Computed values

According to DFT (PBEsol), CdSiMoO6 (P312) ([1-100] axis strained uniaxially by +3.6%) has an E_strained − E_unstrained of 8.248 meV atom⁻¹ and a uniaxial stress (tension positive) of 6.688 GPa.
According to Stillinger-Weber (force field), ZnHgS2 (P3m1) (remark: without LO-TO splitting) has a top zone-centre optical mode of 450 cm-1.
At the MS2 level, BaCaTi2O6 (Imm2) shows a calculated bandgap energy of 2.85 eV.
At the MACE-MPA-0 (machine-learned potential) level, Ta2IrCo5 (Amm2) (remark: without LO-TO splitting) shows a top zone-centre optical mode of 248 cm-1.
At the DFT (PBE) level, ScAlP2 (P3m1) shows a lowest zone-centre optic mode frequency (negative when imaginary) of 73.83 cm-1, a mean high-frequency relative permittivity of 8.794 and an orientationally averaged refractive index in the long-wavelength limit of 2.966.
According to DFT (LDA), LiAg2Al (Fm-3m) has a V/N of 14.8 Å3/atom. Measurements on it find a volume of 15.74 Å³/atom (diffraction).
According to DFT (r2SCAN), Ga2PAs (Cm) ((100) biaxial strain, ε_∥ = -3%, ε_⊥ = 0) has a directional harmonic mean hole mass ⟨1/m_h*⟩⁻¹ of 0.213 m_e, an E_strained − E_unstrained of 26.52 meV atom⁻¹ and a mean in-plane stress σ_∥ (positive = tensile) of -6.845 GPa.
According to DFT (PBEsol), CoAgCu2 (P4/mmm) (5 GPa) has a density of electronic states g(E) within roughly 0.2 eV on either side of the Fermi level of 0.815 states/eV per atom, an electron spin polarization in an energy window around E_F of -67.46 % and a largest on-site spin moment of 1.594 Bohr magnetons.
At the PET-OMat-S+D3(BJ) (machine-learned potential) level, K3LiCr2O8 (P-3m1) shows a V/N of 14.8 Å3/atom.
At the DFT (r2SCAN) level, HfMoN2 (P-3m1) (+1.6% biaxial strain in the (10-10) plane) shows a V/N of 11.1 Å3/atom.
At the HSE03 level, Mg7ZnSe8 (Cmmm) shows a calculated E_g^dir of 1.993 eV.
At the rVV10 level, BiTeCl (P6_3mc) ([0001] axis strained uniaxially by +1.5%) shows a V/N of 33.9 Å3/atom.
At the DFT (PBE) level, In2PCl (P-6m2) shows a directional harmonic mean hole mass ⟨1/m_h*⟩⁻¹ of 1.290 m_e.
At the DFT (r2SCAN) level, MnCo (P4/mmm) ((110)-plane biaxial strain: -3%) shows a net magnetization of 2.36 μB per atom.
According to HSE06@PBE, In2GaAlN4 (P3m1) (P3m1 order with 10% unlike pairs) has a calculated bandgap energy of 1.15 eV.
According to DFT (PBE), HfV2Au4Si4 (Immm) has a formation energy from the elements of -0.15 eV atom⁻¹.
At the PET-OMat-S (machine-learned potential) level, WMoSi4 (C2/m) ([100] axis strained uniaxially by +1%) shows an E_strained − E_unstrained of 1.719 meV atom⁻¹ and a uniaxial stress (tension positive) of 4.010 GPa.
At the GW (G₀W₀@PBE) level, Ga2PSb (P-4m2) shows a calculated bandgap energy of 0.73 eV.
At the DFT (PBE) level, Co6MnO8 (R-3m) (remark: doubtful) shows a calculated bandgap energy of 0.00 eV.
According to MACE-MPA-0+D3(BJ) (machine-learned potential), Al5P2As3 (R3m) (remark: without LO-TO splitting) has a top zone-centre optical mode of 436 cm-1.
According to HSE03, Ga3As2Sb (I-4m2) has a calculated E_g^dir of 0.732 eV.
According to DFT (LDA), ZrSe2 (P-3m1) ([1-100] axis strained uniaxially by +2%) (remark: without LO-TO splitting) has a top zone-centre optical mode of 246 cm-1.
At the PBE+D3(BJ) level, NbWSSe3 (P3m1) ((0001)-plane biaxial strain: -1%) shows an a-axis length of 3.279 Å, a lattice parameter c of 12.56 Å, a crystal density of 7.749 g/cm³, a mean nearest-neighbour (NN) spacing of 2.516 Å, a distance from niobium to the closest atom in its first coordination shell of 2.567 Å and a longest Nb bond length in the first coordination shell of 2.570 Å.
According to PBE+D3(BJ), GaAl2B3N6 (Amm2) (4 GPa) has a V/N of 10.4 Å3/atom.